DFT results

formula; symmetry; case; functional; remark; result; measured
La2Lu2SiGeO; Cmcm; -; PBEsol; -; enthalpy of formation -1.43 eV atom⁻¹; -
LiMgLa2Co2Si4; C222; -; HSE06; -; net magnetization 0.33 μB per atom; -
monoclinic AsBePSn; Cc, No. 9; -; PBEsol; -; B0 72 GPa; -
tetragonal Ba2H2Se; I4/mmm, No. 139; -; HSE06; -; enthalpy of formation -1.23 eV atom⁻¹; -
hexagonal AlC2NbW2; P63/mmc, No. 194; cell parameters taken from ZrW2AlC2; PBEsol; doubtful: the average over energy may be far from the value at the Fermi level itself, and can even change the other way; N(E) within ~0.4 eV of EF 0.530 states/eV per atom; -
HfZrTiTe6; Cm; -; LDA; -; computed band gap 0.00 eV; -
C4H5N3O2; P1; -; HSE06+D3; -; "lattice parameter along the a axis 4.000 angstrom; length of lattice vector b 5.689 angstrom; lattice parameter c 6.087 angstrom; density 1.577 g cm⁻³; mean nearest-neighbour distance 1.169 angstrom; minimum first-shell distance around C 1.079 angstrom"; a = 3.898, b = 5.723, c = 6.267 Å (single crystal, 104.8 K, single-crystal X-ray diffraction, on the paper's own axes)
orthorhombic CoNiTa4; Cccm, No. 66; -; r²SCAN; -; "density 15.12 g cm⁻³; mean nearest-neighbour distance 2.557 angstrom; lattice parameter along the a axis 4.907 angstrom; length of lattice vector b 8.689 angstrom; lattice parameter c 8.671 angstrom"; -
alpha-tantalum hemicarbide; -; -; HSE06; -; Debye temperature from elastic constants 436.6 K; -
Ti2CoAl5; P4/mmm; at 3 GPa; PBEsol; -; "lattice parameter along the a axis 5.470 angstrom; lattice parameter c 3.797 angstrom; density 4.233 g cm⁻³; mean nearest-neighbour distance 2.650 angstrom; minimum first-shell distance around Al 2.600 angstrom; longest Al bond length in the first coordination shell 2.870 angstrom"; -
CsKTeSe; P3m1; -; SCAN; -; mh* (harmonic average over directions) 1.917 mₑ; -
rhombohedral Ga3IrTi2; R-3m, No. 166; -; HSEsol; -; N(E) within ~0.2 eV of EF 0.412 states/eV per atom; -
orthorhombic HfMo5; Cmmm, No. 65; cell parameters taken from TiMo5; SevenNet-l3i5 (machine-learned potential); -; B0 287 GPa; -
TiPt3Ag2; Cmmm; -; BEEF-vdW; -; enthalpy of formation -0.37 eV atom⁻¹; -
rhombohedral ordered Mg0.25Cd0.75Se; R3m, No. 160; -; HSE06; -; volume 28.3 Å3/atom; -
monoclinic C2NOZr4; P2/m, No. 10; -; PBEsol; -; "N(E) within ~0.4 eV of EF 0.277 states/eV per atom; energy relative to the Cmmm ordering -12.01 meV per atom"; -
orthorhombic dicyanogen; Pbca, No. 61; at a pressure of 2 GPa; HSE06+D3; -; me* 1.73 mₑ; -
monoclinic Au2In2Pd3; C2/m, No. 12; -; PET-OMat-S (machine-learned potential); -; volume 17.6 Å3/atom; -
V3MoC4; P4/mmm; on the lattice of V3CrC4; r2SCAN+rVV10; -; N(E) within ~0.2 eV of EF 0.482 states/eV per atom; -
tetragonal germanium diselenide; I-42d, No. 122; biaxially strained by +1.6% in the (001) plane; TASK; -; mh* (harmonic average over directions) 0.670 mₑ; -
LaScPtFeZn4; Amm2; -; SOGGA; doubtful: it includes the strain energy of another functional's geometry; enthalpy of formation -0.29 eV atom⁻¹; -
CoIn2; Fddd; -; PBEsol; -; computed band gap 0.00 eV; -
In2AlAs3; Cmcm; -; MACE-MPA-0 (machine-learned potential); -; frequency of the lowest Γ-point optical mode (negative values denote imaginary frequencies) -56.37 cm⁻¹; -
orthorhombic Cu3Pt3Rh2; C222, No. 21; -; HSE06; doubtful: it includes the strain energy of another functional's geometry; enthalpy of formation -0.06 eV atom⁻¹; -
CdHgS2; Pna21; +0.75% biaxial strain in the (001) plane; HSE06; -; me* 0.12 mₑ; -
tetragonal BaO6SrTaY; I-4, No. 82; -; r²SCAN; doubtful; mh* (harmonic average over directions) 3.110 mₑ; -
tetragonal Cd2Hg2MgSe5; I-4m2, No. 119; biaxially strained by +1.6% in the (001) plane; PBEsol; -; "energy difference ΔE with respect to the unstrained lattice 1.683 meV per atom; average in-plane normal stress (+ tensile, − compressive) 0.617 GPa"; -
tetragonal AlCaMgTl2; I-4m2, No. 119; -; optPBE-vdW; -; volume 26.5 Å3/atom; -
V2Mn3CoPb2; R3m; -; HSE06; -; volume 13.6 Å3/atom; -
orthorhombic ordered YSi0.5Ge0.5; Amm2, No. 38; -; PBEsol; -; "S-wave velocity of the polycrystalline material 3.459 km s⁻¹; Debye temperature from elastic constants 409.5 K"; -
tetragonal Cd2HgS4Zn; I-42m, No. 121; -; PET-OMat-S (machine-learned potential); without LO-TO splitting; highest phonon wavenumber at q = 0 (without LO–TO splitting) 285 cm⁻¹; -
monoclinic AsFO; Cc, No. 9; at a pressure of 4 GPa; HSE06+D3; -; computed band gap 5.38 eV; -